MACE-MPA-0 (machine-learned potential) run on BaCuBiS3 (P2_1/m, no. 11) finished: volume = 26.0 Å³/atom
PBEsol run on AgAuIn4 (Amm2, no. 38) finished: volume = 22.3 Å³/atom
r2SCAN+SOC run on Zr10PdPt (C2/m, no. 12) finished: volume = 21.3 Å³/atom
PBEsol run on Mn4NiAl5 (P4/mmm, no. 123) finished: volume = 12.5 Å³/atom
PBEsol run on Cd4Cu2S5O (C2/m, no. 12), at 5 gigapascals finished: volume = 16.7 Å³/atom
PBEsol+D3(BJ) run on Au2PbSb (P4/mmm) finished: volume = 22.7 Å³/atom
PET-OMat-S (machine-learned potential) run on LiMgFeO3 (Imm2, no. 44) finished: volume = 9.4 Å³/atom
GFN1-xTB (tight binding) run on germanium (Pm-3n, no. 223) finished: volume = 19.0 Å³/atom; vs experiment: Ge (Fd-3m): volume 22.63 Å³/atom (298 K, diffraction)
PBEsol run on TiCrN (P4/nmm, no. 129) finished: volume = 10.1 Å³/atom
MACE-MPA-0 (machine-learned potential) run on CsLiTlBi (R3m, no. 160) finished: volume = 38.8 Å³/atom
HSE06 run on Ge6SSe4Te (Cm, no. 8), at 3 gigapascals finished: volume = 22.0 Å³/atom
PBEsol run on CaCuO2 (P2_1/m, no. 11), at 2 gigapascals finished: volume = 12.0 Å³/atom
r2SCAN run on PrNiSi (I4_1md, no. 109) finished: volume = 19.5 Å³/atom
MACE-MPA-0 (machine-learned potential) run on cubic perovskite TlNiF3 finished: volume = 14.2 Å³/atom
rVV10 run on TiSHCl (R3m, no. 160), (0001) in-plane biaxial strain of +0.8% finished: volume = 15.2 Å³/atom
HSE06 run on RbLiH2Br2Cl2 (C2), -1.2% uniaxial strain along [010] finished: volume = 26.8 Å³/atom
PBEsol run on BaHSeI (P6_3mc, no. 186) finished: volume = 33.9 Å³/atom
r2SCAN run on RhNiZnGa (F-43m, no. 216) finished: volume = 12.6 Å³/atom
r2SCAN run on Ti2CrIr2CuGa2 (P-4m2, no. 115), P-4m2 ordered phase, 67% dissimilar pairs finished: volume = 13.8 Å³/atom
HSE06 run on KBiZr2O6 (R3, no. 146) finished: volume = 14.4 Å³/atom
HSEsol run on Pb3MnBi2O9 (P-3m1) finished: volume = 13.9 Å³/atom
PET-OMat-S (machine-learned potential) run on Zr3Si3N8 (R3, no. 146) finished: volume = 12.0 Å³/atom
rigid-ion Morse (force field) run on Anh-B (Mg14Si5O24), (001) in-plane biaxial strain of +2% finished: volume = 10.3 Å³/atom; vs experiment: unstrained Mg14Si5O24 (Pbam): volume 9.72 Å³/atom (diffraction)
optB88-vdW run on K2CP2 (C2/m, no. 12) finished: volume = 28.3 Å³/atom
PET-OMat-S (machine-learned potential) run on silver gallium selenide (P4_2/m, no. 84) finished: volume = 34.3 Å³/atom; vs experiment: AgGaSe2 (I-42d): volume 24.26 Å³/atom (diffraction)
MS2 run on Bi6TeO12 (R-3, no. 148) finished: volume = 15.3 Å³/atom
sX-LDA run on InNF (C2/m, no. 12) (remark: doubtful: it relaxed to a cell whose proportions differ from the given one's by over 8%) finished: volume = 20.0 Å³/atom
r2SCAN run on Ti10B5CSi4 (Pm, no. 6), +0.5% uniaxial deformation along [100] finished: volume = 13.3 Å³/atom
r2SCAN+SOC run on rock-salt indium nitride finished: volume = 12.7 Å³/atom; vs experiment: InN (P63mc): volume 15.39 Å³/atom (diffraction)
r2SCAN run on Ta15Ru (Pm-3m, no. 221) finished: volume = 17.8 Å³/atom
LDA run on fcc iridium, (110) in-plane biaxial strain of +1.5% finished: volume = 14.1 Å³/atom; vs experiment: unstrained Ir (Fm-3m): volume 14.15 Å³/atom (diffraction)
OFR2 run on divanadium carbide (P-3m1, no. 164) finished: volume = 10.7 Å³/atom; vs experiment: V2C (Pbcn): volume 10.99 Å³/atom (diffraction)